r²SCAN+rVV10 gives monoclinic CaCu$_{2}$Sn$_{2}$ (space group C2/m) an enthalpy of formation of -0.36 eV/atom.
In experiments on Co2MnSn (Fm-3m), the formation enthalpy is -62.5 kJ/mol (give or take 0.029, at 298 K, by direct synthesis calorimetry). DFT (r2SCAN) gives Heusler Co$_{2}$MnSn an enthalpy of formation of -0.13 eV/atom.
r²SCAN+rVV10 gives orthorhombic BaSnSb$_{2}$ (space group Pnma) an enthalpy of formation of -0.59 eV/atom.
r²SCAN+U gives BaMn2O(PO4)2 (space group Pnma) an enthalpy of formation of -2.57 eV/atom.
When SrO2 (I4/mmm) is measured, the formation enthalpy is -153.6 kcal/mol (298 K). r²SCAN+rVV10 predicts that tetragonal SrO$_{2}$ (space group I4/mmm) has an enthalpy of formation of -2.16 eV/atom.
DFT (r2SCAN) gives CaSb (space group Fm-3m) an enthalpy of formation of -0.79 eV/atom.
r²SCAN+rVV10 gives cubic Cu$_{3}$GeH (space group Pm-3m) an enthalpy of formation of 0.17 eV/atom.
r²SCAN+rVV10 gives Ag2 Ce1 Pd5 (space group I4/mmm) an enthalpy of formation of -0.47 eV/atom.